DFT (PBEsol) run on ScInN₂ (P3m1, No. 156), under an applied pressure of 9 GPa finished: lattice constant a = 3.663 Å, lattice constant c = 4.562 Å, density = 5.884 g/cm³, mean distance to the nearest neighbour = 2.115 Å, shortest distance from N to its first shell of neighbours = 2.115 Å, longest distance from N to its first shell of neighbours = 2.280 Å
bond-order (force field) run on ZnCd₅Te₆ (P3m1, No. 156), (11-20) plane strained biaxially by +2.25% finished: energy relative to the unstrained cell = 6.888 meV/atom, mean in-plane stress, positive in tension = 1.478 GPa
SevenNet-0 (machine-learned potential) run on GaBP₂ (P3m1, No. 156) finished: formation energy = -0.19 eV/atom
DFT (r2SCAN) run on Rh₂Th (Fd-3m, No. 227) finished: volume = 18.4 Å³/atom; vs experiment: Rh2Th (P63/mmc): volume 18.09 Å³/atom (diffraction)
MACE-MPA-0+D3(BJ) (machine-learned potential) run on GeSi₃O₈ (C2, No. 5) finished: volume = 14.3 Å³/atom
DFT (PBE) run on LaScSi2O7 (C2), -3% biaxial strain in the (001) plane, other dimensions held finished: hole mass (harmonic mean over directions) = 1.562 m_e, mean in-plane stress, positive in tension = -10.14 GPa
DFT (r2SCAN) run on TiHfSrBaO₆ (Pmmm, No. 47) finished: formation energy = -3.59 eV/atom
MACE-MPA-0+D3(BJ) (machine-learned potential) run on platinum disulfide (PtS₂) (P-3m1, No. 164), under uniaxial strain of -0.5% in the [11-20] direction (remark: doubtful: it relaxed to a cell whose proportions differ from the given one's by over 8%; without LO-TO splitting) finished: highest zone-center phonon frequency = 325 cm-1; vs experiment: PtS2 (P-3m1): highest zone-centre phonon 343 cm⁻¹ (film, Raman)
PET-MAD-S 1.6 (machine-learned potential) run on V₄C (Pm-3m, No. 221) finished: formation energy = -0.16 eV/atom
DFT-LDA run on tin monosulfide (SnS), two-dimensional structure finished: ionization energy = 4.78 eV
DFT (PBEsol) run on FeSrCO₂ (P4/mmm, No. 123), ε = -4.5% along [001], all other strain components zero finished: mean distance to the nearest neighbour = 2.016 Å, shortest distance from O to its first shell of neighbours = 1.994 Å, longest distance from O to its first shell of neighbours = 1.994 Å
r²SCAN+D3(BJ) run on Sb₂SeTe₂ (C2/m, No. 12) (remark: doubtful: it includes the strain energy of another functional's geometry) finished: formation energy = -0.12 eV/atom
DFT (PBEsol) run on rock-salt tin antimonide finished: bulk modulus = 60 GPa
rev-vdW-DF2 run on GeBi₂Sb₂Te₇ (P3m1, No. 156), (0001) plane strained biaxially by +3% finished: lattice constant a = 4.477 Å, lattice constant c = 23.05 Å, density = 6.754 g/cm³, mean distance to the nearest neighbour = 3.087 Å, shortest distance from Bi to its first shell of neighbours = 3.102 Å, longest distance from Bi to its first shell of neighbours = 3.293 Å
MS2 run on NiLiOS (R3m, No. 160) finished: density of states within about 0.2 eV of the Fermi level = 0.616 states/eV per atom, mean Fermi velocity = 2.545 10⁵ m/s
DFT (PBEsol) run on rhombohedral double perovskite BiBa₂SbO₆, (10-10) plane strained biaxially by -0.8% finished: calculated band gap = 1.77 eV
DFT-LDA run on Fe7Co (Im-3m) finished: net magnetic moment = 2.13 μB/atom
HSEsol run on BST50 (BaSrTi₂O₆) (R3m, No. 160), (0001) plane strained biaxially by -1% finished: calculated band gap = 3.45 eV; vs experiment: Ba0.5Sr0.5TiO3 (alloy, Pm-3m): optical gap 3.2 eV (film, spin-coated at 8000 rpm on Si, annealed at 850 C, Tauc plot from reflectance)
PET-OMat-S (machine-learned potential) run on AlNiAgPt (Pmmm, No. 47) finished: formation energy = -0.38 eV/atom
rev-vdW-DF2 run on TlInH2O2 (Amm2) finished: density = 6.261 g/cm³, mean distance to the nearest neighbour = 1.451 Å, lattice constant a = 4.025 Å, lattice constant b = 3.884 Å, lattice constant c = 11.98 Å, mean distance from the Tl site to its first shell of neighbours = 2.510 Å
DFT (r2SCAN) run on TiVO3 (R3c), +2% biaxial strain in the (10-10) plane finished: lattice constant c = 14.32 Å, density = 4.652 g/cm³, mean distance to the nearest neighbour = 1.958 Å, shortest distance from O to its first shell of neighbours = 1.930 Å, longest distance from O to its first shell of neighbours = 2.137 Å, strain normal to the (10-10) plane = -1.960 %
DFT-LDA run on gallium bismuthide (GaBi) (F-43m, No. 216), fixed GaSb cell finished: mean distance to the nearest neighbour = 2.624 Å, mean distance from the Bi site to its 4 nearest neighbours = 2.624 Å
PBE+D3(BJ) run on WTaS₃Se (P3m1, No. 156), (0001) plane strained biaxially by -2% finished: density of states within about 0.2 eV of the Fermi level = 0.453 states/eV per atom, energy relative to the unstrained cell = 13.53 meV/atom, mean in-plane stress, positive in tension = -5.717 GPa
DFT-LDA run on InBNSb (P3m1) finished: formation energy = 0.02 eV/atom